DFT results

Calculations on L12 Pd₃Ti (fixed TiZn₃ cell) with PBE yield a bulk modulus B of 180 GPa.
With PET-OMat-S (machine-learned potential), we obtain for BiMgCeSb (P4/nmm) a bulk modulus B of 48 GPa.
Calculations on Zn₂CdMgO₄ (Pm) with MACE-MPA-0 (machine-learned potential) yield a bulk modulus B of 108 GPa.
Measurements on Cu (Fm-3m) find a bulk modulus of 140 GPa (293 K, soft). With PBE, we obtain for Cu (Fm-3m) a bulk modulus B of 139 GPa.
Measurements on Ge (Fd-3m) find a bulk modulus of 75 GPa (diamond, single crystal, adiabatic). With CHGNet 0.3.0 (machine-learned potential), we obtain for diamond-cubic Ge (Fd-3m) a bulk modulus B of 54 GPa.
Calculations on ZnSnSSe (R3m) with MACE-MPA-0 (machine-learned potential) (remark: doubtful: it relaxed to a cell whose proportions differ from the given one's by over 8%) yield a bulk modulus B of 18 GPa.
Calculations on TiW₂ZrSi₄ (Pmm2) with SevenNet-0 (machine-learned potential) yield a bulk modulus B of 178 GPa.
Calculations on AlGaAsSb (Pmm2) (fixed GaAlPSb cell) with MACE-MPA-0 (machine-learned potential) yield a bulk modulus B of 79 GPa.
Calculations on Hf₂BiLiO₆ (C2/m) with MACE-MPA-0+D3(BJ) (machine-learned potential) yield a bulk modulus B of 33 GPa.
With SevenNet-l3i5 (machine-learned potential), we obtain for Cr2CoTl (Fm-3m) a bulk modulus B of 152 GPa.
Calculations on B5P4Sb (Imm2) with GFN1-xTB (tight binding) yield a bulk modulus B of 153 GPa.
Calculations on ordered ZrS₀.₅Se₁.₅ (P3m1) (fixed Sn₂SSe₃ cell) with PBE+D3(BJ) yield a bulk modulus B of 31 GPa.
With LDA, we obtain for ordered Sn₀.₅Si₀.₅O₂ (Cmmm) a bulk modulus B of 262 GPa.
Measurements on BaTiO3 (Pm-3m) find a bulk modulus of 200 GPa (cubic perovskite). Calculations on cubic BTO with PBEsol yield a bulk modulus B of 180 GPa.
Calculations on AlGa₂In₃N₆ (P3m1) with r2SCAN yield a bulk modulus B of 163 GPa.
Calculations on In₃P₂As (P3m1) with PBE yield a bulk modulus B of 55 GPa.
Calculations on Ga₂In₃As₂Sb₃ (R3m) with PET-OMAD-S (machine-learned potential) yield a bulk modulus B of 47 GPa.
Experiment gives LaS (Fm-3m) a bulk modulus of 89 GPa (powder, synchrotron X-ray diffraction in a diamond anvil cell). Calculations on NaCl-type lanthanum monosulfide with PET-OMAD-S (machine-learned potential) yield a bulk modulus B of 102 GPa.
With PET-OMAD-S+D3(BJ) (machine-learned potential), we obtain for B3Al4NAs6 (R3m) a bulk modulus B of 96 GPa.
Calculations on Pd3Ru3GeSi2 (P-6) with MACE-MPA-0 (machine-learned potential) yield a bulk modulus B of 186 GPa.
Calculations on ordered Hg₀.₅Zn₀.₅Te (P4̄m2) with PBEsol+U yield a bulk modulus B of 46 GPa.
When TiNi (Pm-3m) is measured, the bulk modulus is 140 GPa (B2). Calculations on B2 TiNi (Pm-3m) with r2SCAN yield a bulk modulus B of 174 GPa.
Calculations on Si₂P₂O (Cmc2₁) with SevenNet-l3i5 (machine-learned potential) yield a bulk modulus B of 29 GPa.
Calculations on Hg₃CdMg₂O₆ (R3) with MACE-MPA-0 (machine-learned potential) yield a bulk modulus B of 84 GPa.
Calculations on CoAgAl (P3m1) with PET-OMat-S (machine-learned potential) yield a bulk modulus B of 110 GPa.
With SevenNet-l3i5 (machine-learned potential), we obtain for Sn₂CuAg (Pmma) a bulk modulus B of 63 GPa.
With PET-OMAD-S (machine-learned potential), we obtain for CuAgN (Cmce) (remark: doubtful: it relaxed to a cell whose proportions differ from the given one's by over 8%) a bulk modulus B of 112 GPa.
Calculations on ZrMoCN (P4/mmm) (fixed HfZrCN cell) with PET-OMAD-S (machine-learned potential) yield a bulk modulus B of 197 GPa.
With PBEsol, we obtain for Zn₆S₅Se (P4̄m2) a bulk modulus B of 76 GPa.
In the lab, GaAs (cubic, F-43m) shows a bulk modulus of 75 GPa. With PBEsol+D3(BJ), we obtain for wurtzite gallium arsenide (P6₃mc) a bulk modulus B of 76 GPa.
With PET-MAD-S 1.6+D3(BJ) (machine-learned potential), we obtain for BeCdSSe (R3m) a bulk modulus B of 66 GPa.
Calculations on B₄N₃P (P4̄3m) with PET-OMAD-S (machine-learned potential) yield a bulk modulus B of 280 GPa.